DFT results

NbW2Mo2 in C2/m was studied in PBE, where its density of states within about 0.2 eV of the Fermi level equals 0.465 states/eV per atom.

The (111) surface of antifluorite K2S (slab thickness = 17.2 Å) was studied in PW91, where its theoretical smallest direct gap equals 2.140 eV.

Cr2MoWN4 in Fmm2 was studied in LAK (remark: doubtful: it includes the strain energy of another functional's geometry), where its energy of formation equals -0.21 eV per atom.

Within PBE, the (10-10) surface of silver subfluoride (Ag2F) (slab thickness = 5.1 Å) is found to have a work function of 5.96 eV.

Within PBEsol+D3(BJ), the (010) surface of BaCClNS in P2_1/m, #11 (slab thickness = 9.1 Å) is found to have an electron affinity of 1.76 eV.

HfO8Ti2Zr in P1, #1 was studied in PET-OMAD-S (machine-learned potential), where its energy of mixing from HfTiO4 and ZrTiO4 in the P21 structure equals 0.374 meV/atom.

Within rigid-ion Morse (force field), the (001) surface of K2NiF4-type Ba2O4Sn (slab thickness = 13.2 Å) is found to have a surface energy of 0.62 J/m².

A slab cut parallel to the (10-10) plane of CGaTa2 (film thickness ~8 Å, plane indexed on the ordered lattice, In replacing the outermost Ga atoms) was studied in PBEsol, where its work function equals 4.26 eV.

Within PBE, Ni2O8SiTiZn2 in Imm2, #44 is found to have a net moment of 0.29 μB per atom.

H2Sr in Fm-3m, #225 was studied in MS2, where its theoretical band gap equals 1.32 eV.

Within HSE06, GeSeSnTe in P1, #1 (remark: doubtful: it includes the strain energy of another functional's geometry) is found to have an energy of mixing from SnGeTe2 and SnGeSe2 in the Pm structure of 12.45 meV/atom.

Within PBEsol, the (010) surface of MoTa2W2 in Cm, #8 (slab thickness = 6.7 Å) is found to have a theoretical band gap of 0.00 eV.

Within r2SCAN, a two-dimensional crystal of OSn is found to have a theoretical widest gap near the Fermi level of 3.397 eV and a theoretical gap between filled and empty levels of 3.397 eV.

The (010) surface of InSb in Pmmn, #59 (slab thickness = 8.8 Å) was studied in LDA, where its surface energy equals 0.47 J/m².

Within PBEsol, the (11-20) surface of CN2Ti2Zr in P3m1, #156 (slab thickness = 6.2 Å) is found to have a mean distance to the nearest neighbour of 2.018 Å, a distance between the film's outermost nuclei of 4.740 Å and a shortest distance between two atoms of 1.956 Å.

Within PBE, a neutral Al-on-P antisite (site 7 of 7) in GaAl6P7 in Cm (42-atom cell, from the pure elements) (remark: doubtful: it includes the strain energy of another functional's geometry) is found to have a defect formation energy of 4.53 eV.

Within PBE, InLaPt4 in F-43m, #216 is found to have a density of states within about 0.4 eV of the Fermi level of 0.438 states/eV per atom.

ferroelectric NNaO2 was studied in PET-MAD-S 1.6 (machine-learned potential), where its volume equals 13.0 Å³ per atom. When it is measured, the volume is 13.00 Å³/atom (30 K, diffraction).

A two-dimensional crystal of α-SSn in Pnma, #62 (number of layers: 5) was studied in rev-vdW-DF2, where its cleavage energy equals 0.52 J/m².

A two-dimensional crystal of Cl6MnSn in R3, #146 (number of layers: 2) was studied in rev-vdW-DF2, where its largest spin moment on one atom equals 4.398 μB.

ZrCuSiAs in P4/nmm was studied in PBEsol, where its energy of formation equals -0.69 eV per atom.

Within AM05, a neutral O self-interstitial (O_i) in O10SbTa3 in Pm, #6 (28 atoms per supercell, pure elements as reference) (remark: doubtful: it includes the strain energy of another functional's geometry) is found to have a defect formation energy of 1.06 eV.

The (0001) surface of β-N4Si3 (slab thickness = 4.4 Å) was studied in PBEsol, where its ionization potential equals 5.89 eV.

CoFe4Ni2Pt in P4/mmm, #123 was studied in r2SCAN, where its density of states within about 0.4 eV of the Fermi level equals 0.724 states/eV per atom, its spin polarisation near the Fermi level equals -62.51 % and its largest spin moment on one atom equals 2.968 μB.